[optB88-vdW] rhombohedral thorium(IV) nitride [R-3m]: formation enthalpy = -1.83 eV atom⁻¹; vs experiment: formation enthalpy -309 kcal/mol (298 K)
[DFT (PBEsol)] orthorhombic CuRbSe3Zr [Cmcm]: formation enthalpy = -1.14 eV atom⁻¹
[r2SCAN0] zincblende zinc(II) selenide (remark: without LO-TO splitting): maximum zone-center phonon frequency (no LO-TO splitting) = 208 1/cm; vs experiment: highest zone-centre phonon 207 cm⁻¹ (zincblende, Raman scattering)
[PBE+D3] hcp Re [P63/mmc]: longitudinal wave velocity vl = 5.47 km s⁻¹, transverse sound velocity = 2.97 km s⁻¹, Debye temperature (ΘD) = 402 K; vs experiment: longitudinal speed of sound 5.3 km/s (polycrystal), transverse speed of sound 2930 m/s (hcp), Debye temperature 430 K (hcp)
[PBE0] K2Hg(CN)4 [Fd-3m]: modulus of elasticity in shear (isotropic) = 3.67 GPa, aggregate Young's modulus = 10.2 GPa, aggregate Poisson's ratio = 0.392, C11 = 21.9 GPa, C12 = 12.7 GPa, C13 = 12.7 GPa
[B3LYP] MoPt2-type VPt2 [Immm]: V/N = 15.5 A^3/atom; vs experiment: volume 14.39 Å³/atom (diffraction)
[AM05] Heusler Pd2SnZr: cell length a = 6.539 Å; vs experiment: a = 6.561 Å (cubic MnCu2Al-type full Heusler, 300 K, powder XRD)
[revPBE+D3] monoclinic Bi7F11O5 [C2]: formation enthalpy = -2.01 eV atom⁻¹
[DFT (PBEsol)] cubic silicon hexaboride [Pm-3m]: V/N = 9.9 A^3/atom; vs experiment: volume 10.06 Å³/atom (diffraction)
[optB88-vdW] paraelectric RDP [I-42d]: formation enthalpy = -1.92 eV atom⁻¹; vs experiment: formation enthalpy -1569.7 kJ/mol (298 K)
[optB88-vdW] hexagonal GaMnPt: local spin moment on Mn = 3.58 Bohr magnetons
[r2SCAN meta-GGA] orthorhombic BiClCu3O8Se2 [Pmmn]: formation enthalpy = -0.93 eV atom⁻¹